Compound  Symmetry  Case  expt.  Functional  Remark  Result
trigonal Hf2Nb2VN5  P3m1  -  -  PBEsol  without LO-TO splitting  ω_max(Γ) 620 cm⁻¹
trigonal Pt9CdIn2  P-3m1  -  -  MS-PBEl  -  mean atomic volume 15.8 Å³ per atom
monoclinic CsRbGe2F6  Pm  -  -  LDA  -  mean atomic volume 18.8 Å³ per atom
tetragonal HfAl2Mn3  P4/mmm  -  -  HISS  -  net magnetization 1.88 μB per atom
tetragonal SnGeO4  I-4m2  +2% (001) biaxial strain  -  PET-OMAD-S (machine-learned potential)  -  orientation-averaged phonon thermal conductivity at room temperature 7.204 W/(m K); phonon thermal conductivity perpendicular to the c-axis at room temperature 7.070 W/(m K); c-axis phonon thermal conductivity κph at room temperature 7.471 W/(m K); mean κ_lat of the monoisotopic crystal at room temperature 7.263 W/(m K)
rhombohedral Pb4PtS4Se  R-3m  -  -  PBEsol  -  GH 14.32 GPa; Young's modulus E in the Hill approximation 40.24 GPa; elastic tensor component C11 81.88 GPa; elastic tensor component C12 67.65 GPa; elastic tensor component C13 63.76 GPa; elastic tensor component C33 82.88 GPa
zincblende BeS  F-43m  -0.5% (111) biaxial strain  -  r2SCAN  without LO-TO splitting  ω_max(Γ) 565 cm⁻¹
fluorite-type SrCl2  Fm-3m  +1.2% (111) biaxial strain  unstrained SrCl2 (Fm-3m): band gap = 7.5 eV (Cl K and L2)  HSE06  -  calculated bandgap 6.44 eV
monoclinic Al6P3SbAs2  Cm  -  -  PBEsol  -  bulk modulus B 74 GPa
rhombohedral VGaF6  R-3  -  -  PBEsol+U+SOC  -  net magnetization 0.25 μB per atom
rhombohedral Ag2Ni3In  R-3m  -  -  r2SCAN  -  E_form 0.15 eV atom⁻¹
NaAgCdSiS2Se2  P1  -  -  r2SCAN  -  softest optical mode frequency at q = 0 (negative if unstable) 38.45 cm⁻¹; relative permittivity εr (electronic contribution, averaged over directions) 5.315; directionally averaged long-wavelength refractive index 2.305
tetragonal Hf3Te2  I4/mmm  -  -  rev-vdW-DF2  -  softest optical mode frequency at q = 0 (negative if unstable) 61.80 cm⁻¹
rhombohedral NaCaSeCl  R3m  -  -  PBEsol  doubtful  directional harmonic mean hole mass ⟨1/mh*⟩⁻¹ 0.911 m0
hollandite TiO2  -  -  -  PBEsol  -  softest optical mode frequency at q = 0 (negative if unstable) 84.00 cm⁻¹
InAlCl6  C2  -0.5% biaxial strain in the (001) plane  -  M06-SX  -  calculated smallest valence-to-conduction band gap at the same k-point 5.853 eV
Tl2Ga2Se3Te  R3m  -  -  r²SCAN+D3(BJ)-ATM  -  mean atomic volume 29.3 Å³ per atom
triclinic InPS3Se  P1  -3% uniaxial strain parallel to [001]  -  r2SCAN  without LO-TO splitting  ω_max(Γ) 546 cm⁻¹
monoclinic SiGeO4  Cm  -  -  MACE-MPA-0+D3(BJ) (machine-learned potential)  -  maximum zone-centre phonon frequency ω_max of the modelled cell 1042 cm⁻¹
tetragonal Al2Se2Te  I41md  -3% uniaxial strain parallel to [100]  -  PBEsol  -  softest optical mode frequency at q = 0 (negative if unstable) 45.72 cm⁻¹; relative permittivity εr (electronic contribution, averaged over directions) 6.410; directionally averaged long-wavelength refractive index 2.532
La3Si2N3O4  I-4m2  -  -  MACE-MPA-0 (machine-learned potential)  -  softest optical mode frequency at q = 0 (negative if unstable) 91.32 cm⁻¹
cubic WIr3  Pm-3m  -  -  HSE06  -  D(E) averaged from about 0.2 eV below to about 0.2 eV above EF 0.486 states/eV per atom; mean Fermi speed 5.898 10⁵ m/s
monoclinic MnCo3Ni  Cm  -  -  MEAM (force field)  -  GH 73.91 GPa; Young's modulus E in the Hill approximation 196.1 GPa; maximum zone-centre phonon frequency ω_max of the modelled cell 285.5 cm⁻¹; alloy formation enthalpy from the I4/m parent compounds MnNi4 and MnCo4 -6.804 meV per atom; Hill-averaged Poisson ratio 0.327; polycrystalline longitudinal sound velocity 5.773 km/s
CaGe3S4  Pm  -  -  BEEF-vdW  -  E_form -0.78 eV atom⁻¹